Computed values

[r2SCAN] Ru₄LaSb₁₂ (space group Im3̄): formation energy from the elements = -0.41 eV per atom
[RPBE] alpha-MoMnO₄ (space group C2/m): formation energy from the elements = -1.80 eV per atom [experiment: formation enthalpy -284.8 kcal/mol (298 K, solution calorimetry)]
[r2SCAN+D4] CsLu7S11 (space group Cmce): formation energy from the elements = -2.32 eV per atom
[revPBE] L21 InMnCu₂: formation energy from the elements = 0.06 eV per atom
[rVV10] AlB2-type TiB2 (space group P6/mmm): formation energy from the elements = -1.00 eV per atom [experiment: formation enthalpy -70 kcal/mol (hexagonal)]
[OFR2] SnTi₂C MAX phase (space group P6₃/mmc): formation energy from the elements = -0.82 eV per atom
[PBE+D3] AlOCl (space group Pmmn): formation energy from the elements = -2.44 eV per atom [experiment: formation enthalpy -794.8 kJ/mol, or -2.746 eV/atom (powder, 298 K, solution calorimetry)]
[r2SCAN] AlRe₂ (space group I4/mmm): formation energy from the elements = -0.31 eV per atom
[PBEsol] α-KHF2 (space group I4/mcm): formation energy from the elements = -2.33 eV per atom [experiment: formation enthalpy -927.8 kJ/mol (298.15 K, evaluated thermochemical table)]
[r2SCAN] tistarite (Ti₂O₃): formation energy from the elements = -3.15 eV per atom [experiment: formation enthalpy -1520.9 kJ/mol (β, 298 K)]
[r2SCAN] Tl2Te3 (space group Cc): formation energy from the elements = -0.21 eV per atom [experiment: Tl2Te3 (C2/c): formation enthalpy -90.2 kJ/mol (at 298 K, by electromotive force measurements)]
[PBE+D3] K₂CeP₂O₈ (space group I4₁/amd): formation energy from the elements = -2.61 eV per atom
[BLYP] zircon-type VYbO₄: formation energy from the elements = -2.87 eV per atom
[PBE] Au₂Ti (space group I4/mmm): formation energy from the elements = -0.45 eV per atom
[optB86b-vdW] h-MnYO₃ (space group P6₃cm): formation energy from the elements = -2.86 eV per atom
[PBEsol] C14 Laves phase Fe₂Nb: formation energy from the elements = -0.18 eV per atom [experiment: formation enthalpy -40.8 kJ/mol (C14 Laves (MgZn2 type), drop solution calorimetry)]
[r2SCANh] orthorhombic SiP (space group Cmc2₁): formation energy from the elements = -0.19 eV per atom [experiment: formation enthalpy -62 kJ/mol, or -0.321 eV/atom (298 K, relative to white phosphorus)]
[revPBE] NaSb (space group P2₁/c): formation energy from the elements = -0.34 eV per atom [experiment: formation enthalpy -62.75 kJ/mol (298.15 K, National Bureau of Standards selected value)]
[PBE0] ZnLa₂BaO₅ (space group I4/mcm): formation energy from the elements = -2.92 eV per atom
[rev-vdW-DF2] forsterite (Mg2SiO4) (space group Pnma): formation energy from the elements = -2.98 eV per atom [experiment: formation enthalpy -2176.9 kJ/mol (single crystal, 298.15 K, HF solution calorimetry)]
[r2SCAN, corrected for spin-orbit coupling] Tl₆SI₄ (space group P4/mnc): formation energy from the elements = -0.60 eV per atom [experiment: formation enthalpy -595 kJ/mol (at 298 K, by electromotive force measurements)]
[LAK] LaB₄ (space group P4/mbm): formation energy from the elements = -0.56 eV per atom
[SCAN] MgCu2-type Al₂Sc: formation energy from the elements = -0.51 eV per atom [experiment: formation enthalpy -141.6 kJ/mol (reaction calorimetry)]
[vdW-DF-cx] alpha-Bi₂Mg₃: formation energy from the elements = -0.25 eV per atom [experiment: formation enthalpy -36.5 kcal/mol]